First-principles data

| crystal | space group | case | functional | average volume per atom [Å³/atom] | lab value |
|---|---|---|---|---|---|
| tetragonal NbAu2 | I4/mmm | - | optB88-vdW | 18 | NbAu2 (P6/mmm): volume 16.89 Å³/atom (diffraction) |
| cubic Zr4BN3 | Pm-3m | - | PET-OMAD-S (machine-learned potential) | 12 | - |
| LaRuGeN | P4/nmm | - | PET-OMat-S (machine-learned potential) | 18 | - |
| rhombohedral Cd7Se3Te4 | R3m | - | Stillinger-Weber (force field) | 31 | - |
| tetragonal Mg2CdZnTe4 | P-4m2 | +3% (110) biaxial strain | WC | 33 | - |
| tetragonal MgCdF4 | I41md | - | GGA-PBEsol | 13 | - |
| CuPt-type InAlP2 | - | - | GFN1-xTB (tight binding) | 24 | - |
| monoclinic Sc2InN3 | P21/m | - | GGA-PBEsol | 12 | - |
| monoclinic BaSr2Tl3S3Cl3 | Cm | - | rVV10 | 32 | - |
| monoclinic MgPbCdSnTe4 | P2/m | - | SCAN | 30 | - |
| rhombohedral potassium calcium bromide | R-3 | - | r²SCAN | 36 | - |
| 2H-gold | - | - | TM | 17 | volume 17.77 Å³/atom (diffraction) |
| Pb3Cd2SeTe4 | R-3m | - | MACE-MPA-0 (machine-learned potential) | 32 | - |
| rhombohedral LuHBr | R-3m | - | BEEF-vdW | 20 | - |
| tetragonal In2AlNAs2 | I-4m2 | - | SCAN+rVV10 | 22 | - |
| monoclinic PtSSe | C2/m | -1.2% (100) biaxial strain | rev-vdW-DF2 | 21 | - |
| trigonal CaSnF6 | P312 | - | DFT-LDA | 14 | - |
| CdSnS2 | C2/m | - | N12 | 22 | - |
| orthorhombic Al4P2AsSb | Pmm2 | pressure: 0.5 GPa | r²SCAN | 23 | - |
| tetragonal Hf2Au3Li | P4mm | - | OFR2 | 18 | - |
| rock-salt NaF | Fm-3m | - | PBEsol+D3 | 12 | volume 12.44 Å³/atom (303 K, diffraction) |
| tetragonal MgZnO2 | P4/mmm | +0.5% strain applied along the [110] axis | GGA-PBEsol | 10 | - |
| orthorhombic Rh6GaSn | Cmmm | - | GGA-PBEsol | 14 | - |
| HfZr2N3 | P-6m2 | - | HSE | 12 | - |
| hexagonal V3MoN4 | P-6m2 | - | PET-OMAD-S (machine-learned potential) | 9 | - |
| Sc4InAl | Amm2 | - | HSE | 22 | - |
| hexagonal Hf2GeN | P63/mmc | - | WC | 15 | - |
| trigonal Zr6C2O | P-31m | - | HSE | 17 | - |
| triclinic Au2In2Te3Se | P1 | - | DFT-LDA | 27 | - |
| B19 WIr | Pmma | - | TM | 15 | volume 14.78 Å³/atom (diffraction) |
| Zr2InZn | P4/mmm | - | SG4 | 20 | - |
| CsCl-type BeTi | - | - | PET-OMAD-S (machine-learned potential) | 12 | - |